We ran AM05 on W2MoS9 [P-3m1] and found that its E_form is -0.02 eV/atom.
When tetragonal SrZrO3 is calculated with LDA (remark: doubtful: it includes the strain energy of another functional's geometry), the E_form is -3.64 eV/atom. As measured, SrZrO3 (orthorhombic perovskite, Pnma) has a formation enthalpy of -1768 kJ/mol (powder, 298.15 K, emf third-law analysis combined with binary oxide data).
When Ba2ZrTiO6 [Amm2] is calculated with WC, the E_form is -3.45 eV/atom.
We ran PET-OMAD-S (machine-learned potential) on Zn4SeTe3 [P3m1] and found that its E_form is -0.45 eV/atom.
When TaW3S8 [Imm2] is calculated with LDA, the E_form is -1.16 eV/atom.
We ran PBE on AlNO4 [P3121] (remark: doubtful: it includes the strain energy of another functional's geometry) and found that its E_form is -0.91 eV/atom.
When LaY3O6 [R-3] (ordered, space group R3, 12% unlike pairs) is calculated with MACE-MPA-0 (machine-learned potential), the E_form is -3.63 eV/atom.
We ran PBE+D3(BJ) on Au2AlGaSSe3 [P3m1] and found that its E_form is -0.19 eV/atom.
When MgZnO2 [P3m1] (ordered, space group P3m1, 33% unlike pairs) is calculated with PBE, the E_form is -2.05 eV/atom.
When ZrTiO4 [P21] is calculated with SevenNet-0 (machine-learned potential), the E_form is -3.17 eV/atom. Measurements on ZrTiO4 (alloy, Pbcn) find a formation enthalpy of -2024 kJ/mol (298 K, oxide-melt solution calorimetry).
We ran r²SCAN on YScV2O6 [P-3m1] (FM) (remark: doubtful: it includes the strain energy of another functional's geometry) and found that its E_form is -3.19 eV/atom.
When BiNbTe4 [P-6m2] is calculated with PBE+D3(BJ), the E_form is -0.15 eV/atom.